Calculated properties

Ba3Sc2O6 (I4/mmm) was studied in PBEsol, where its elastic Debye temperature equals 386.0 K.

Within mBJ, Sr₂AlNbO₆ (P4/mmm, tetragonal) is found to have a calculated band gap of 1.27 eV.

ordered AsGa₀.₅Al₀.₅N₂ (P3m1, trigonal) was studied in r2SCAN, where its volume equals 14.7 Å³/atom.

VMoO5 (P4/n) (+2.4% biaxial strain in the (001) plane) was studied in rev-vdW-DF2, where its strain normal to the (001) plane equals -3.074 %.

6H-SiC (P6₃mc, hexagonal) (P63mc starting geometry (form 2)) was studied in r²SCAN+D3(BJ), where its volume equals 10.3 Å³/atom. In experiments on it, the volume is 10.36 Å³/atom (6-layer polytype, diffraction).

Within PBE, NiCu (P6̄m2, hexagonal) (remark: doubtful: it includes the strain energy of another functional's geometry) is found to have an energy relative to the P4/mmm structure of -23.93 meV/atom.

ordered In₀.₂Ga₀.₆Al₀.₂P (Imm2, orthorhombic) was studied in SevenNet-0 (machine-learned potential) (remark: without LO-TO splitting), where its highest zone-center phonon frequency equals 392 cm-1.

SrMnSi2O6 (C2/c) was studied in PBE+U, where its lattice constant a equals 10.13 Å, its lattice constant b equals 9.528 Å, its lattice constant c equals 5.356 Å and its β of the conventional cell equals 104.0 °.

In3GaO6 (R3) was studied in RPBE (remark: doubtful: it includes the strain energy of another functional's geometry), where its formation energy equals -1.41 eV/atom.

CaB2PtO6 (R-3) (+1.5% biaxial strain in the (10-10) plane, other dimensions held) was studied in SevenNet-l3i5 (machine-learned potential), where its energy relative to the unstrained cell equals 4.064 meV/atom and its mean in-plane stress, positive in tension equals 3.789 GPa.

DyMn₄Co₃O₁₂ (Im3̄, cubic) was studied in PBE+U, where its volume equals 10.2 Å³/atom.

tetragonal perovskite SrHfO₃ (ε_biax = -1.5% in the (001) plane) was studied in MACE-MPA-0+D3(BJ) (machine-learned potential), where its energy relative to the unstrained cell equals 5.914 meV/atom and its mean in-plane stress, positive in tension equals -4.740 GPa.

Within PBE+U, Na₃VO₄ (Pmn2₁, orthorhombic) is found to have a formation energy of -2.30 eV/atom. As measured, Na3VO4 (phase not stated) has a formation enthalpy of -420.2 kcal/mol (298 K).

Within PBE, layered LiNiO₂ (R3̄m, rhombohedral) (lattice parameters set to LiMoO₂ values) is found to have a net magnetic moment of 0.25 μB/atom.

Within PBEsol, ordered PbS₀.₂₅Se₀.₅Te₀.₂₅ (Cm, monoclinic) (ε_biax = +1.5% in the (100) plane) is found to have an energy relative to the unstrained cell of 2.688 meV/atom and a mean in-plane stress, positive in tension of 1.002 GPa.

ReIrCu2P6 (R-3) (at 4 GPa) was studied in PET-OMAD-S (machine-learned potential), where its volume equals 15.2 Å³/atom.